Task: estimate the PET-MAD-S 1.6+D3(BJ) (machine-learned potential) result for Al4Se3S in P3m1, trigonal (+1.6% biaxial strain parallel to (0001)).
Answer: energy relative to the unstrained cell 4.775 meV/atom and mean in-plane stress, positive in tension 1.937 GPa

Task: estimate the PET-MAD-S 1.6 (machine-learned potential) result for InAlO3 in P63/mmc, hexagonal (+0.5% biaxial strain parallel to (0001)).
Answer: energy relative to the unstrained cell 0.589 meV/atom and mean in-plane stress, positive in tension 1.720 GPa

Q: What does r²SCAN+rVV10 give for V2WMoS8 in P-6m2, hexagonal?
A: The calculated band gap is 0.00 eV.

Task: estimate the PBEsol result for Sr2TiHfO6 in I4/m (remark: doubtful).
Answer: mean electron mass 0.77 m_e

Task: estimate the HSE06@PBE result for Ge3N4 in I-43d, cubic (-2.25% biaxial strain parallel to (110)).
Answer: calculated smallest direct gap 3.251 eV

Experimentally, Ni (Fm-3m) has a saturation moment per atom of 0.6 μB (bulk value).
Q: What does PBEsol give for hexagonal close-packed Ni?
A: The net moment is 0.64 μB/atom.

Q: What does PBEsol give for K2CoI4 in P21/m, monoclinic (+1.6% biaxial strain parallel to (001))?
A: The lattice constant a is 7.656 Å, the lattice constant b is 8.038 Å, the lattice constant c is 9.521 Å, the density is 3.855 g/cm³, the mean distance to the nearest neighbour is 2.820 Å and the shortest distance from Co to its first shell of neighbours is 2.535 Å.

Task: estimate the LDA result for TaNbN2 in P-6m2, hexagonal (uniaxially strained by +4.5% along [11-20], zero transverse strain).
Answer: calculated band gap 0.00 eV

Task: estimate the PBE+U result for BaScCo2O5 in P4/nmm.
Answer: volume 12.2 Å³/atom

Task: estimate the HSE06@PBE result for SnSi5C6 in Cm (+1.2% biaxial strain in the (001) plane).
Answer: calculated smallest direct gap 2.071 eV

Experimentally, BaTiO3 (Pm-3m) has a volume of 12.89 Å³/atom (diffraction).
Task: estimate the rSCAN result for cubic BaTiO3 in Pm-3m.
Answer: volume 12.8 Å³/atom

Q: What does LDA give for LiZnAuSn in F-43m, cubic?
A: The density of states within about 0.2 eV of the Fermi level is 0.229 states/eV per atom and the mean Fermi velocity is 10.73 10⁵ m/s.